Computed values

| Compound | Space group | System | lab value | Theory | Remark | Result |
|---|---|---|---|---|---|---|
| CuGaHfTiO6 | R3 | - | - | SevenNet-l3i5 (machine-learned potential) | - | volume per atom 11.0 Å^3/atom |
| hcp Ni | P63/mmc | - | Ni (Fm-3m): saturation moment per atom 0.605 μB (absolute saturation) | revPBE | - | magnetization M 0.64 μB/atom |
| RbNiGaF6 | Imma | - | - | DFT-r2SCAN | - | computed band gap on the k-point mesh, which may exceed the true gap (0 if below 0.1 eV) 3.27 eV |
| InGa3Se4 | P3m1 | - | - | r²SCAN+rVV10 | without LO-TO splitting | top zone-centre optical mode 303 cm-1 |
| anatase TiO2 | - | +1% [001] uniaxial strain | - | rigid-ion Morse (force field) | - | lowest zone-center optical phonon frequency (negative if imaginary) 255.1 cm-1 |
| orthorhombic BaTiO3 | - | (100) biaxial strain, ε = +2.4% | unstrained BaTiO3 (P4mm): smallest direct gap 3.05 eV (298 K, optical absorption) | DFT-HSE06 | - | computed smallest valence-to-conduction band gap at the same k-point 4.778 eV |
| FePtPdNi | Pmmm | -1% [001] uniaxial strain | - | PET-OMat-S (machine-learned potential) | - | volume per atom 13.5 Å^3/atom |
| tetragonal SiS2 | - | - | volume 21.34 Å³/atom (diffraction) | DFT (LDA) | - | volume per atom 20.8 Å^3/atom |
| K | Im-3m | - | C11 3.7 GPa (cubic, single crystal, 295 K), C12 3.1 GPa (cubic, single crystal, 298 K, adiabatic), C44 1.9 GPa | PET-OMAD-S (machine-learned potential) | - | single-crystal elastic constant C11 1.29 GPa; single-crystal elastic constant C12 6.16 GPa; single-crystal elastic constant C44 3.12 GPa |
| 2H-TaSe2 | - | - | - | r²SCAN+D3(BJ) | - | DOS within ~0.2 eV of E_F 0.765 states/eV per atom; ΔE (vs. R3m phase) 2.48 meV/atom |
| Ba2ZrTiO6 | P4/mmm | (100) biaxial strain, ε = +3% | - | DFT (LDA) | doubtful | hole eff. mass (directional harmonic avg.) 1.257 m_0 |
| Nb4V2As5 | Ibam | - | - | DFT-PBE | - | volume per atom 16.2 Å^3/atom |
| SnGeO4 | F-43m | keeping the TiGeO4 lattice | - | DFT-PBE | without LO-TO splitting | top zone-centre optical mode 1129 cm-1 |
| InGa2AlS6 | R3 | - | - | HSE06@PBE | - | computed smallest valence-to-conduction band gap at the same k-point 2.325 eV |
| WVS2Te2 | - | sheet, -1.5% biaxial strain in its plane | - | PET-OMat-S (machine-learned potential) | - | E_strained − E_unstrained 6.091 meV/atom; mean normal membrane stress (tension positive) -2.039 N/m |
| InGa3S4 | P3m1 | - | - | PBE+D3(BJ) | - | mass density 4.136 g/cm^3; ⟨d_NN⟩ 2.401 Å; unit-cell edge length a 3.668 Å; c-axis lattice parameter 31.16 Å; mean distance between the sulfur site and the 3 closest atoms 2.401 Å |
| HfZr2TiN4 | Imma | Imma order with 62% unlike pairs | - | DFT-PBE | - | volume per atom 11.5 Å^3/atom |
| NbMoN2 | P3m1 | - | - | DFT (LDA) | - | DOS within ~0.2 eV of E_F 0.336 states/eV per atom |
| Sn2GeSi | P3m1 | - | - | DFT-PBE | - | volume per atom 28.9 Å^3/atom |
| AuScO2 | R-3m | - | - | DFT (LDA) | - | volume per atom 13.1 Å^3/atom |
| Cu2ScGaO4 | P-3m1 | - | - | MACE-MPA-0 (machine-learned potential) | - | formation enthalpy -1.97 eV/atom |
| GaAs | - | ε_biax = -2.4% in the (001) plane, all other strains zero | unstrained GaAs (zincblende, F-43m): band gap 1.43 eV | PW91 | - | computed VBM–CBM gap 0.31 eV |
| TaVO5 | Pmc21 | - | - | DFT-r2SCAN | - | electron effective mass 1.56 m_0 |
| Sr2ZrRuO6 | P4/mmm | at 4 gigapascals | - | DFT-PBE | - | spin polarization ratio near the Fermi energy -36.82 % |